According to PBEsol, InKC₂O₆ (R3̄, #148) (under biaxial strain of +0.8% in the (0001) plane) (remark: without LO-TO splitting) has an ω_max(Γ) of 1393 1/cm.

At the HSE06 level, Mn2CoIn (F-43m) (-1.5% biaxial strain in the (111) plane) (remark: not the ground state; doubtful; without LO-TO splitting) shows an ω_max(Γ) of 227 1/cm.

At the PBEsol level, RhKTe₂ (P3̄m1, #164) (remark: without LO-TO splitting) shows an ω_max(Γ) of 205 1/cm.

According to LDA, BiZnCu (F4̄3m, #216) (at the lattice parameters of CuSnBi) (remark: without LO-TO splitting) has an ω_max(Γ) of 99 1/cm.

At the PET-MAD-S 1.6 (machine-learned potential) level, ScGeS (P4/nmm, #129) (remark: without LO-TO splitting) shows an ω_max(Γ) of 282 1/cm.

According to HSE06, AlCdAgTe₃ (Cm, #8) (remark: without LO-TO splitting) has an ω_max(Γ) of 332 1/cm.

According to EAM (force field), γ-CuTi (under biaxial strain of +2.4% in the (100) plane) (remark: without LO-TO splitting) has an ω_max(Γ) of 264 1/cm.

According to PET-OMat-S (machine-learned potential), SnSrS₂ (R3̄m, #166) (remark: without LO-TO splitting) has an ω_max(Γ) of 226 1/cm.

At the PBEsol level, Ge₂Sn₇C (R3m, #160) (remark: without LO-TO splitting) shows an ω_max(Γ) of 515 1/cm.

At the r²SCAN level, Cd2Zn2S3Se (Cmm2) (+2.4% uniaxial strain along [010]) (remark: without LO-TO splitting) shows an ω_max(Γ) of 291 1/cm.

According to HSE06, CaGa₂O₄ (monocalcium gallate) (P2₁, #4) (remark: without LO-TO splitting) has an ω_max(Γ) of 791 1/cm.

According to PET-MAD-S 1.6 (machine-learned potential), GaAl₂Ag₃Au₃Y₃ (Imm2, #44) (+3.6% [001] uniaxial strain) (remark: without LO-TO splitting) has an ω_max(Γ) of 213 1/cm.

At the PBEsol level, Sn₃Si₄C₃ (R3m, #160) (+3% (0001) biaxial strain, out-of-plane dimension fixed) (remark: without LO-TO splitting) shows an ω_max(Γ) of 824 1/cm.

At the r²SCAN level, BiLiCs₂Cl₆ (Fm3̄m, #225) (remark: without LO-TO splitting) shows an ω_max(Γ) of 274 1/cm.

At the HSE06 level, PbMg₂Se₄ (I4̄2m, #121) (remark: without LO-TO splitting) shows an ω_max(Γ) of 277 1/cm.

At the r2SCAN+D3(BJ) level, InSb₃STe₅ (Pm, #6) (remark: without LO-TO splitting) shows an ω_max(Γ) of 187 1/cm.

According to LDA, Zr2Te (P63/mmc) (on the lattice of Zr2Se) (remark: without LO-TO splitting) has an ω_max(Γ) of 300 1/cm.

At the PET-MAD-S 1.6 (machine-learned potential) level, CdHgTe2 (R3m) (remark: without LO-TO splitting) shows an ω_max(Γ) of 147 1/cm.

According to SevenNet-0+D3(BJ) (machine-learned potential), ZnTe (zinc telluride) (P6₄22, #181) (under biaxial strain of +1.2% in the (112̄0) plane) (remark: without LO-TO splitting) has an ω_max(Γ) of 172 1/cm. Experiment gives unstrained ZnTe (zinc blende, F-43m) a highest zone-centre phonon of 177 cm⁻¹ (single crystal, 300 K, off-resonance Raman).

At the MACE-MPA-0 (machine-learned potential) level, Zr4NiCo (I422) (remark: without LO-TO splitting) shows an ω_max(Γ) of 180 1/cm.

At the r²SCAN level, GaCuSTe (I2₁2₁2₁, #24) (remark: without LO-TO splitting) shows an ω_max(Γ) of 302 1/cm.

According to r²SCAN, SnPt₄Zr (F4̄3m, #216) (remark: without LO-TO splitting) has an ω_max(Γ) of 264 1/cm.

According to r²SCAN, ilmenite-type zinc tin trioxide (R3̄, #148) (remark: without LO-TO splitting) has an ω_max(Γ) of 633 1/cm.

According to LDA, Sn₄NiCu (R3̄m, #166) (remark: without LO-TO splitting) has an ω_max(Γ) of 162 1/cm.